Na3AlF6 [I4/mmm], at 10 GPa; DD-PBE0; calculated bandgap 12.10 eV
Au9Li [Pmmm]; PBEsol (remark: without LO-TO splitting); maximum zone-center phonon frequency (no LO-TO splitting) 324 1/cm
In2CF2 [R-3m]; r2SCAN+D3(BJ); E_f -0.98 eV/atom
Ba2O6ScTa [P4/mmm], -0.5% uniaxial deformation along [001]; PBE0; calculated bandgap 3.10 eV; vs measured: unstrained Ba2O6ScTa (Fm-3m): band gap 4.66 eV (powder, diffuse reflectance)